Q: What does PBEsol give for CdPbSe₂ (#115)?
A: The calculated density is 5.952 g/cc, the average nearest-neighbor distance is 2.727 Å, the lattice parameter along the a axis is 4.491 Å, the c-axis lattice parameter is 6.605 Å and the average Pb-site bond length (4 nearest neighbors) is 2.925 Å.

Task: estimate the PBEsol result for Rb3KI4 (Pm-3m).
Answer: calculated density 3.519 g/cc, average nearest-neighbor distance 3.618 Å, lattice parameter along the a axis 7.237 Å, mean separation ⟨d⟩ between potassium and its 6 closest neighbors 3.618 Å and mean separation ⟨d⟩ between rubidium and its 6 closest neighbors 3.618 Å

In the lab, BAs (F-43m) shows a density of 5.22 g/cm³ (zincblende, 300 K).
Task: estimate the PBEsol result for cubic BAs (remark: doubtful).
Answer: calculated density 5.214 g/cc

Q: What does PBEsol give for InAl2N3 (P-3m1)?
A: The calculated density is 6.016 g/cc, the average nearest-neighbor distance is 2.097 Å, the lattice parameter along the a axis is 3.003 Å, the c-axis lattice parameter is 7.450 Å and the average In-site bond length (6 nearest neighbors) is 2.264 Å.

Task: estimate the r2SCAN result for ZnCS3 (R-3c).
Answer: calculated density 3.344 g/cc, average nearest-neighbor distance 1.868 Å, lattice parameter along the a axis 5.751 Å, c-axis lattice parameter 18.06 Å and avg. 1NN shell distance (S site) 1.702 Å

Q: What does PBEsol give for NaZnF₃ (#221)?
A: The calculated density is 3.789 g/cc, the average nearest-neighbor distance is 2.162 Å, the lattice parameter along the a axis is 3.994 Å and the average Na-site bond length (12 nearest neighbors) is 2.824 Å.

Q: What does PBEsol give for Ni3Pb2O2 (R-3m)?
A: The calculated density is 9.427 g/cc, the average nearest-neighbor distance is 2.107 Å, the lattice parameter along the a axis is 5.438 Å, the c-axis lattice parameter is 12.84 Å and the average O-site bond length (3 nearest neighbors) is 1.875 Å.

Experimentally, LuBi2O4Br (P4/mmm) has a = 3.841, c = 9.12 Å (diffraction).
Task: estimate the PBEsol result for LuBi₂O₄Br (#123).
Answer: calculated density 9.150 g/cc, average nearest-neighbor distance 2.389 Å, lattice parameter along the a axis 3.839 Å, c-axis lattice parameter 9.073 Å and average Br-site bond length (20 nearest neighbors) 3.626 Å

Task: estimate the PBEsol result for HgZn₂Se₂Te (#156).
Answer: calculated density 6.489 g/cc, average nearest-neighbor distance 2.496 Å, lattice parameter along the a axis 4.206 Å, c-axis lattice parameter 10.30 Å and average Hg-site bond length (4 nearest neighbors) 2.672 Å

Experiment gives PdSe (P42/m) a density of 7.8 g/cm³.
Task: estimate the PBEsol result for PdSe (#131).
Answer: calculated density 7.161 g/cc, average nearest-neighbor distance 2.431 Å, lattice parameter along the a axis 3.673 Å, c-axis lattice parameter 6.373 Å and average Se-site bond length (4 nearest neighbors) 2.431 Å

Task: estimate the r2SCAN result for Ga2AlNAs2 (I-4m2).
Answer: calculated density 4.957 g/cc, average nearest-neighbor distance 2.249 Å, lattice parameter along the a axis 3.747 Å, c-axis lattice parameter 15.76 Å and average Ga-site bond length (2 nearest neighbors) 2.104 Å

Q: What does PBEsol give for LaVBN (#129)?
A: The calculated density is 6.462 g/cc, the average nearest-neighbor distance is 1.958 Å, the lattice parameter along the a axis is 3.629 Å, the c-axis lattice parameter is 8.377 Å and the average V-site bond length (4 nearest neighbors) is 2.380 Å.

As measured, YTlS2 (R-3m) has a = 4.04, c = 22.47 Å (alpha-NaFeO2 type).
Q: What does PBEsol give for YTlS₂ (#166)?
A: The calculated density is 5.925 g/cc, the average nearest-neighbor distance is 2.839 Å, the lattice parameter along the a axis is 3.961 Å, the c-axis lattice parameter is 22.11 Å and the average S-site bond length (6 nearest neighbors) is 2.950 Å.

Q: What does PBEsol give for Hf₂VCN₂ (#156)?
A: The calculated density is 11.61 g/cc, the average nearest-neighbor distance is 2.169 Å, the lattice parameter along the a axis is 3.143 Å, the c-axis lattice parameter is 7.489 Å and the average V-site bond length (6 nearest neighbors) is 2.146 Å.

Q: What does r2SCAN give for Pb₂MgSe₂Te (#139)?
A: The calculated density is 7.059 g/cc, the average nearest-neighbor distance is 2.920 Å, the lattice parameter along the a axis is 4.323 Å, the c-axis lattice parameter is 18.23 Å and the average Mg-site bond length (6 nearest neighbors) is 2.962 Å.

Q: What does r2SCAN give for SnSi3 (P3m1)?
A: The calculated density is 3.593 g/cc, the average nearest-neighbor distance is 2.421 Å, the lattice parameter along the a axis is 4.024 Å, the c-axis lattice parameter is 6.689 Å and the average Sn-site bond length (4 nearest neighbors) is 2.547 Å.

Q: What does r2SCAN give for ScAuAl (#186)?
A: The calculated density is 8.105 g/cc, the average nearest-neighbor distance is 2.693 Å, the lattice parameter along the a axis is 4.424 Å, the c-axis lattice parameter is 6.500 Å and the average Al-site bond length (10 nearest neighbors) is 2.886 Å.

Measurements on unstrained Na2S (cubic, Fm-3m) find a density of 1.856 g/cm³ (287 K).
Q: What does PBEsol give for antifluorite Na₂S (-2% (001) biaxial strain)?
A: The calculated density is 1.944 g/cc, the average nearest-neighbor distance is 2.788 Å, the shortest S–neighbor distance in the first coordination shell is 2.788 Å, the first-shell S bond distance (max.) is 2.788 Å and the (001) out-of-plane strain is 1.250 %.

Q: What does PBEsol give for Mo₃ZrN₄ (#187)?
A: The calculated density is 8.789 g/cc, the average nearest-neighbor distance is 2.142 Å, the lattice parameter along the a axis is 2.936 Å, the c-axis lattice parameter is 11.01 Å and the average Mo-site bond length (6 nearest neighbors) is 2.148 Å.

Task: estimate the PBEsol result for AgCuAl (#156).
Answer: calculated density 7.555 g/cc, average nearest-neighbor distance 2.598 Å, lattice parameter along the a axis 2.807 Å, c-axis lattice parameter 6.390 Å and average Ag-site bond length (12 nearest neighbors) 2.777 Å

Task: estimate the PBEsol result for Li4SeS (R-3m) (2 + 2 superlattice).
Answer: calculated density 2.359 g/cc, average nearest-neighbor distance 2.479 Å, lattice parameter along the a axis 4.104 Å, c-axis lattice parameter 40.18 Å, mean separation ⟨d⟩ between sulfur and its 8 closest neighbors 2.483 Å and mean separation ⟨d⟩ between selenium and its 8 closest neighbors 2.544 Å

Experiment gives unstrained Be2C (Fm-3m) a density of 2.4 g/cm³.
Task: estimate the PBEsol result for Be₂C (#225) (-3% (001) biaxial strain).
Answer: calculated density 2.632 g/cc, average nearest-neighbor distance 1.833 Å, shortest Be–neighbor distance in the first coordination shell 1.833 Å, first-shell Be bond distance (max.) 1.833 Å and (001) out-of-plane strain 0.242 %

When Sr3PbO (Pm-3m) is measured, a = 5.15 Å (antiperovskite).
Task: estimate the PBEsol result for antiperovskite Sr₃PbO (#221).
Answer: calculated density 6.002 g/cc, average nearest-neighbor distance 2.774 Å, lattice parameter along the a axis 5.123 Å and average Sr-site bond length (2 nearest neighbors) 2.562 Å

Q: What does PBEsol give for HfVCSi (#123)?
A: The calculated density is 8.107 g/cc, the average nearest-neighbor distance is 2.300 Å, the lattice parameter along the a axis is 3.464 Å, the c-axis lattice parameter is 4.600 Å and the average V-site bond length (6 nearest neighbors) is 2.400 Å.

Experiment gives Pb (fcc, Fm-3m) a density of 11.4 g/cm³ (298 K).
Task: estimate the PBEsol result for Pb (#141).
Answer: calculated density 11.05 g/cc, average nearest-neighbor distance 3.181 Å, lattice parameter along the a axis 6.145 Å, c-axis lattice parameter 3.299 Å and average Pb-site bond length (6 nearest neighbors) 3.221 Å

In experiments on PbTe (Fm-3m), the density is 8.16 g/cm³ (300 K) and a = 6.452 Å (cubic, 298 K).
Task: estimate the PBEsol result for rock-salt PbTe (Fm-3m).
Answer: calculated density 8.341 g/cc, average nearest-neighbor distance 3.218 Å, lattice parameter along the a axis 6.436 Å and average Pb-site bond length (6 nearest neighbors) 3.218 Å

Q: What does PBEsol give for Li₂ZnCdAs₂ (#115)?
A: The calculated density is 5.090 g/cc, the average nearest-neighbor distance is 2.606 Å, the mean separation ⟨d⟩ between zinc and its 4 closest neighbors is 2.565 Å and the mean separation ⟨d⟩ between cadmium and its 4 closest neighbors is 2.688 Å.

Task: estimate the PBEsol result for ordered LiBr₀.₅Cl₀.₅ (#123).
Answer: calculated density 2.967 g/cc, average nearest-neighbor distance 2.621 Å, mean separation ⟨d⟩ between chlorine and its 6 closest neighbors 2.625 Å and mean separation ⟨d⟩ between bromine and its 6 closest neighbors 2.625 Å

Experimentally, ScPd3 (Pm-3m) has a = 3.969 Å (diffraction).
Task: estimate the PBEsol result for L12 ScPd₃ (#221).
Answer: calculated density 9.857 g/cc, average nearest-neighbor distance 2.789 Å, lattice parameter along the a axis 3.944 Å and average Sc-site bond length (12 nearest neighbors) 2.789 Å

Task: estimate the PBEsol result for Hf4Ni4SnGe3 (P-43m).
Answer: calculated density 10.66 g/cc, average nearest-neighbor distance 2.518 Å, lattice parameter along the a axis 5.850 Å, mean separation ⟨d⟩ between tin and its 4 closest neighbors 2.578 Å and mean separation ⟨d⟩ between germanium and its 4 closest neighbors 2.518 Å

In the lab, unstrained GaSb (zincblende, F-43m) shows a density of 5.62 g/cm³.
Q: What does PBEsol give for GaSb (+3% strain applied along the [001] axis)?
A: The calculated density is 5.514 g/cc, the average nearest-neighbor distance is 2.656 Å, the shortest Ga–neighbor distance in the first coordination shell is 2.656 Å, the first-shell Ga bond distance (max.) is 2.656 Å and the mean strain normal to the load axis is -0.877 %.

When ScAu2Al (Fm-3m) is measured, a = 6.53 Å.
Q: What does PBEsol give for Heusler ScAu₂Al?
A: The calculated density is 11.22 g/cc, the average nearest-neighbor distance is 2.818 Å, the lattice parameter along the a axis is 6.508 Å and the average Al-site bond length (8 nearest neighbors) is 2.818 Å.